First-principles data

We ran hybrid DFT (HSE06) on NaCl-type LuN and found that its unit-cell parameter a is 4.758 angstrom. Measurements on it find a = 4.766 Å (rock-salt).

We ran RPBE on LiH (space group Fm-3m) and found that its unit-cell parameter a is 4.067 angstrom. In experiments on it, a = 4.1 Å.

We ran r²SCANh on Ba$_9$SrTi$_{10}$O$_{30}$ (space group P4) and found that its unit-cell parameter a is 8.843 angstrom and its lattice parameter c is 8.168 angstrom.

When L12 LuPt$_3$ (space group Pm$\bar{3}$m) is calculated with optB86b-vdW, the unit-cell parameter a is 4.054 angstrom. In the lab, it shows a = 4.027 Å (diffraction).

When KTiO(AsO4) (space group Pna21) is calculated with hybrid DFT (HSE06), the unit-cell parameter a is 13.163 angstrom, the unit-cell edge length b is 6.593 angstrom and the lattice parameter c is 10.783 angstrom. Measurements on it find a = 13.138, b = 6.582, c = 10.787 Å (diffraction, on the paper's own axes).

When AsSe₂Tl (space group P2₁/c) is calculated with LAK (remark: it relaxed far from the starting structure), the unit-cell parameter a is 6.559 angstrom, the unit-cell edge length b is 25.094 angstrom, the lattice parameter c is 13.244 angstrom and the unit cell parameter beta is 109.28 deg.

We ran hybrid DFT (HSE06) on orthorhombic PtSi (space group Pnma) and found that its unit-cell parameter a is 5.625 angstrom, its unit-cell edge length b is 3.567 angstrom and its lattice parameter c is 5.955 angstrom. In experiments on PtSi (Pnma), a = 5.93 Å (oP8, on the paper's own axes).

When KGaSnSe4 (space group I222) is calculated with DFT (r2SCAN), the unit-cell parameter a is 6.467 angstrom, the unit-cell edge length b is 8.302 angstrom and the lattice parameter c is 8.297 angstrom.

When aragonite CaCO$_3$ (space group Pnma) is calculated with DFT (LDA), the unit-cell parameter a is 5.520 angstrom, the unit-cell edge length b is 4.876 angstrom and the lattice parameter c is 7.820 angstrom. In the lab, CaCO3 (Pnma) shows a = 5.743, b = 4.962, c = 7.969 Å (diffraction, on the paper's own axes).

When calcite-type GaBO$_3$ is calculated with r²SCAN+D3, the unit-cell parameter a is 4.567 angstrom and the lattice parameter c is 14.148 angstrom. In the lab, it shows a = 4.571, c = 14.192 Å (single crystal, 293 K, single-crystal X-ray diffraction).

We ran DFT-PBE on Ru$_2$VSi (space group Fm$\bar{3}$m) and found that its unit-cell parameter a is 5.932 angstrom.

We ran vdW-DF2 on half-Heusler TiCoSb and found that its unit-cell parameter a is 6.034 angstrom. Measurements on it find a = 5.883 Å (C1b half-Heusler, X-ray powder diffraction).